First-principles data

Calculations on K2NiF4-type Rb₂MgF₄ (I4/mmm) with r²SCAN+rVV10 yield a net moment of 0.0 μB per atom. With r2SCAN, we obtain for trigonal Mg₅NbRh₆ (P-3m1) a density of 7.69 g/cm³, an energy above competing phases of 18 meV/atom, a cohesive energy of 4.54 eV/atom and a states at Fermi level of 0.43 per eV per atom. With r²SCAN+rVV10, we obtain for orthorhombic Co₃Ga₂Ge₂ (Immm) a volume of 13 Å³ per atom. Calculations on rhombohedral CaSbO₃ (R3) with r2SCAN yield a density of 4.85 g/cm³, an energy above competing phases of 143 meV/atom and a cohesive energy of 4.83 eV/atom. With r2SCAN, we obtain for tetragonal Ca₂Ni₇ZnP₃ (I-4m2) (remark: the magnetic order is undecided) a largest atomic moment of 0.23 μB, a magnetisation of 0.00 T, a size of the spin polarisation at Fermi level of 0.00 % and a lead of parallel spins over the best other order of -2 meV per magnetic atom. With rev-vdW-DF2, we obtain for InGaTe (P3m1) an energy of formation of -0.2 eV per atom. Calculations on tetragonal Er₅GeS₄ (I4/m) with RPBE (remark: −1.21 eV on another face) yield an adsorption energy of OH by RPBE of -1.44 eV. With r2SCAN, we obtain for rhombohedral Y₄Te₂Se (R-3m) a bulk modulus of 60 GPa. Calculations on Sr2YbNbO6 (P21/c) with r²SCAN+rVV10 yield a density of 6.51 g/cm³, an energy above competing phases of -43 meV/atom and a cohesive energy of 6.36 eV/atom. Calculations on monoclinic Lu₁₂Y₁₁AgO₂₄(O₂)₁₂ (Cm) with r2SCAN yield a volume of 12 Å³ per atom. Calculations on trigonal GeAs₄Se₇ (P-3m1) with r²SCAN+rVV10 yield an energy of formation of -0.1 eV per atom. With r²SCAN with independent particles and HSE06's gap, at long wavelengths, we obtain for chalcopyrite MgSiAs₂ (gap: HSE06, wavelength: 589, thickness: 500) a long-wave refractive index by independent particles of 2.93 and a long-wave birefringence by independent particles of 0.032. Calculations on a (105) slab of tetragonal ordered RhIn₀.₂Ga₀.₈ (P4/mmm) with r2SCAN yield a work function of 4.8 eV. With r2SCAN, we obtain for a (111) slab of monoclinic ordered Ba₀.₂₅Ca₀.₇₅Ti₂F₁₀ (Cm) a surface energy of 0.2 J/m². With r2SCAN, we obtain for tetragonal Sr₂PtN₂ (I4/mmm) a bulk modulus of 78 GPa. With r2SCAN, we obtain for HfIr3 (Pm-3m) a bulk modulus of 301 GPa. Experiment gives it a bulk modulus of 297.9 GPa (sound velocity).